Computed values

Q: What does r2SCAN meta-GGA give for tetragonal Cr2NbO6 (space group P42/mnm)?
A: The enthalpy of formation is -2.52 eV per atom.

Q: What does r2SCAN+rVV10 give for the (001) surface of MgGa2SnAs4 (space group I-42m)?
A: The surface energy γ is 0.92 J/m^2.

Q: What does r2SCAN meta-GGA give for the (20-25) surface of Ca2Rh3Si (space group R-3m)?
A: The surface energy γ is 1.35 J/m^2.

Q: What does r2SCAN meta-GGA give for a dilute Cd impurity in monoclinic CNTa4 (space group C2/m)?
A: The solution energy of Cd on the Ta site is 2.16 eV, the solution energy of Cd on the Ta site at saturation is 2.16 eV and the change in supercell volume on replacing one tantalum atom with cadmium is 3.2 Å^3.

Q: What does r2SCAN+rVV10 give for cubic LiBC4N4 (lithium tetracyanoborate) (space group P-43m)?
A: The B_0 is 32 GPa.

Q: What does r2SCAN meta-GGA give for monoclinic Ag2In2S3Te (space group C2)?
A: The volume is 26.6 Å³ per atom.

Q: What does r2SCAN meta-GGA give for the (0001) surface of ZrGa4C4 (space group P-3m1) (remark: on the Ga side of (0001), next to C and Ga)?
A: The r²SCAN barrier height E_b for dissociative chemisorption of gaseous H2 is 1.157 eV, the r2SCAN final-state (FS) energy of H2 split into neighbouring adsorbates is 0.19 eV and the r2SCAN transition-state energy for H2 dissociation is 1.16 eV.

In the lab, Ca2V2O7 (P-1) shows a band gap of 2.67 eV (powder, UV-visible absorption edge).
Task: estimate the HSE06 hybrid DFT result for triclinic Ca2V2O7 (calcium pyrovanadate) (space group P-1).
Answer: calculated E_g 4.55 eV